Calculated properties

At the SevenNet-l3i5 (machine-learned potential) level, V3GeSi5 (No. 107) shows an E_form of -0.36 eV atom⁻¹.
According to OFR2, Y4Te3S4 (No. 12) has a calculated Eg of 1.58 eV.
According to HSE, Cs2PdF3Br (No. 38) has a calculated Eg of 3.45 eV.
At the r²SCAN level, UCd2O5 (No. 15) (biaxial ε∥ = +1%, (001) plane) shows a volume of 14.7 Å³ per atom.
According to r²SCAN, Ti5Cu6Al (Immm) has a near-Fermi-level density of states (DOS, window half-width ≈ 0.4 eV) of 0.667 states/eV per atom, a spin polarization ratio near the Fermi energy of 17.43 % and a largest local spin magnetic moment μ_spin of 0.965 μB.
According to HSE12, Ni4Mo3WSe16 (No. 5) has a calculated Eg of 0.00 eV.
According to WC, CoNi2Zn (P4/mmm) has a volume of 11.0 Å³ per atom.
At the HSE06+D3 level, C3H5N9 (No. 2) (biaxial ε∥ = -1.5%, (001) plane) shows a largest N–ligand distance in the first coordination shell of 1.438 Å and a strain perpendicular to the (001) plane of 1.460 %.
At the GGA-PBEsol level, Fe2Co2Cu5Au3 (No. 8) (-1.5% biaxial (001) strain at constant perpendicular cell length) shows a net magnetization of 0.73 μB/atom.
According to HSE, alpha-PbO (applied [100]–[001] shear of +2.25%) has a calculated lowest direct bandgap of 3.261 eV. Experiment gives unstrained PbO (P4/nmm) a smallest direct gap of 2.84 eV (300 K, optical absorption).
At the GGA-PBEsol level, RbAg2TlSe2 (Pmma) shows a volume of 26.9 Å³ per atom.
At the DFT-LDA level, MnAu4Mg3 (No. 139) (remark: doubtful: it includes the strain energy of another functional's geometry) shows an E_form of -0.42 eV atom⁻¹.
According to r²SCAN, PbSnO3 (No. 148) has a G_VRH of 23.01 GPa, an E_Hill of 56.94 GPa, an elastic stiffness constant C11 of 155.4 GPa, an elastic stiffness constant C12 of 59.68 GPa and an elastic stiffness constant C13 of 17.96 GPa.
According to r²SCAN+rVV10, Co2Ga2S5 (No. 194) has a mass density of 4.395 g/cc, an average nearest-neighbour interatomic distance of 2.279 Å, a lattice parameter a of 3.555 Å, a c of 28.83 Å and an average distance from the Co site to its 7 nearest neighbors of 2.405 Å.
According to HSE, InTe (Fm-3m) has a near-Fermi-level density of states (DOS, window half-width ≈ 0.2 eV) of 0.438 states/eV per atom and a mean magnitude of the group velocity on the Fermi surface of 10.48 10⁵ m/s.
According to PET-MAD-S 1.6 (machine-learned potential), Mo4W5 (No. 12) (biaxial ε∥ = -3%, (001) plane) has a ΔE vs. the undeformed cell of 37.35 meV/atom and a mean in-plane stress σ∥ (positive = tensile) of -13.02 GPa.